Computed values

According to DFT-LDA, O_N (next to 2 Mo and 4 Ta) in MoTaN₂ in Pmm2, #25 (with 25% oxygen) has a density of states within about 0.4 eV of the Fermi level of 0.488 states/eV per atom.
According to DFT (r2SCAN), the (11-20) surface of Hg4ZnTe5 in R3m (6.8 Å film) has a surface energy of 0.18 J/m².
At the PET-MAD-S 1.6 (machine-learned potential) level, Ge substituting for Al in SrAl2Si2 in P-3m1 (1 in 12) shows a substitution energy of 0.87 eV.
At the DFT (PBEsol) level, a Co₂NbSbS₂(100) slab in Pmn2₁, #31 (slab thickness = 3.6 Å) shows an ionization potential of 4.81 eV.
Experimentally, RuGe (P213) has a = 4.847 Å (X-ray diffraction). According to DFT-LDA, B20 RuGe in P213 has a lattice constant a of 4.795 Å, a density of 10.46 g/cm³, a mean distance to the nearest neighbour of 2.430 Å and a shortest distance between two atoms of 2.430 Å.
According to DFT (PBE), an InB₂Sb₃(100) slab in Imm2, #44 (slab thickness = 7.9 Å) has an electron affinity of 4.31 eV.
At the DFT (PBEsol) level, a (110) film of Sn (about 12 Å thick) shows a lattice constant a of 3.160 Å, a lattice constant b of 4.403 Å, a mean distance to the nearest neighbour of 2.999 Å and a height between the outermost atoms of 10.37 Å.
According to rev-vdW-DF2, Au_Pd in PdPtSe₄ in P2₁/c, #14 (1 out of 4) has a substitution energy of 1.06 eV.
According to optB88-vdW, corundum V2O3 in R-3c has a net magnetic moment of 0.44 μB per atom.
At the DFT (PBEsol) level, neutral V_Te in a sheet of WTe₂ (36-atom simulation cell) (remark: doubtful) shows an ionization potential of 4.82 eV.
According to DFT (PBE), ordered Hf₀.₂₅Zr₀.₇₅O₂ in P1, #1 has a mean distance from Zr to its 7 nearest neighbours of 2.179 Å.
At the AM05 level, an In₄CuAg(100) slab in I422, #97 (slab thickness = 10.2 Å) shows a density of states within about 0.2 eV of the Fermi level of 0.443 states/eV per atom.
According to DFT-LDA, NiCo₂Si₆ in P3̄m1, #164 has a density of states within about 0.4 eV of the Fermi level of 0.257 states/eV per atom.
According to DFT (r2SCAN), neutral Hᵢ in NbTaO₅ in Pm, #6 (28-atom supercell, referenced to the pure elements) (remark: doubtful: it includes the strain energy of another functional's geometry) has a formation energy of 2.27 eV.
At the DFT-LDA level, an Al₃Ir(010) slab in C2/m, #12 (slab thickness = 8.7 Å) shows a density of states within about 0.2 eV of the Fermi level of 0.450 states/eV per atom.
At the DFT (PBE) level, Ge_Al in fluorite-type Al₂Pt in Fm3̄m, #225 (1 out of 16) shows a density of states within about 0.4 eV of the Fermi level of 0.379 states/eV per atom.
At the DFT (PBE) level, a D022 Pd₃Ta(100) slab in I4/mmm, #139 (slab thickness = 3.9 Å) shows a density of states within about 0.2 eV of the Fermi level of 1.176 states/eV per atom.
Measurements on bulk SiC (cubic, F-43m) find a smallest direct gap of 6.0 eV (300 K). According to HSE06@PBE, a 3C-SiC(110) slab (H-terminated 9.2 Å slab) has a calculated smallest direct gap of 2.973 eV.
According to r2SCAN+rVV10, a sheet of B2O3 in R-3c (1 layer) has a formation energy of -2.50 eV per atom.
At the PBE+D3(BJ) level, a two-dimensional structure of SnTiHf₂S₈ in Cm, #8 (1 ML) shows a cleavage energy of 0.39 J/m².
At the DFT-LDA level, a wurtzite AlP(112̄0) slab in P6₃mc, #186 (slab thickness = 9.7 Å) shows an electron affinity of 4.18 eV.
At the PBE+D3(BJ) level, Mg_Ag in tetragonal InAgS₂ (1 out of 8) (remark: doubtful: it includes the strain energy of another functional's geometry) shows a substitution energy of -1.64 eV.
According to DFT (PBE), a Zr₄C₃N(112̄0) slab in R3̄m, #166 (slab thickness = 6.6 Å) has a calculated band gap of 0.00 eV.
At the SevenNet-l3i5 (machine-learned potential) level, a neutral Sr vacancy in BaSrTi2O6 in R3m (40-atom cell, from the pure elements) shows a formation energy of 8.23 eV.